{"formula": "tetragonal TaTiSi", "sg": "I4/mmm", "case": "in the unit cell of ZrTiSi", "xc": "r2SCAN+SOC", "density of states within about 0.2 eV of the Fermi level [states/eV per atom]": 0.630}
{"formula": "trigonal TiSi3C4", "sg": "P3m1", "xc": "DFT (PBEsol)", "volume [Å³/atom]": 11}
{"formula": "V2MoPd", "sg": "P4/nmm", "xc": "r2SCAN meta-GGA", "density [g/cm³]": 8.857, "mean distance to the nearest neighbour [Å]": 2.610, "lattice constant a [Å]": 3.056, "lattice constant c [Å]": 12.22, "mean distance from the Pd site to its 14 nearest neighbours [Å]": 2.871}
{"formula": "tetragonal BeCdGe2As4", "sg": "I-42m", "xc": "vdW-DF3-opt2", "computed band gap [eV]": 0.0}
{"formula": "trigonal AgAlS2", "sg": "P3m1", "xc": "SOGGA", "computed band gap [eV]": 1.8, "experiment": "AgAlS2 (I-42d): band gap 3.13 eV (single crystal, room-temperature gap)"}
{"formula": "WC-type ZrSe", "sg": "P-6m2", "xc": "PET-OMAD-S (machine-learned potential)", "volume [Å³/atom]": 19}
{"formula": "tetragonal TiSnS4", "sg": "I-4", "xc": "DFT (PBEsol)", "bulk modulus [GPa]": 15}
{"formula": "cubic TaIrTiAl", "sg": "F-43m", "xc": "MACE-MPA-0 (machine-learned potential)", "remark": "not the ground state", "lowest optical phonon at the zone centre (negative if imaginary) [cm⁻¹]": 106.6}
{"formula": "tetragonal SrMg2Sn2", "sg": "I4/mmm", "case": "-1.2% axial strain in the [110] direction", "xc": "HSE06 hybrid DFT", "computed band gap [eV]": 0.0}
{"formula": "cubic LiTiRuAs", "sg": "F-43m", "xc": "DFT-LDA", "remark": "without LO-TO splitting", "highest zone-center phonon frequency [cm-1]": 437}
{"formula": "tetragonal CsK2AsO4", "sg": "I-42m", "xc": "MACE-MPA-0 (machine-learned potential)", "bulk modulus [GPa]": 31}
{"formula": "orthorhombic TaIrNi", "sg": "Imm2", "xc": "r2SCAN meta-GGA", "remark": "without LO-TO splitting", "highest zone-center phonon frequency [cm-1]": 216}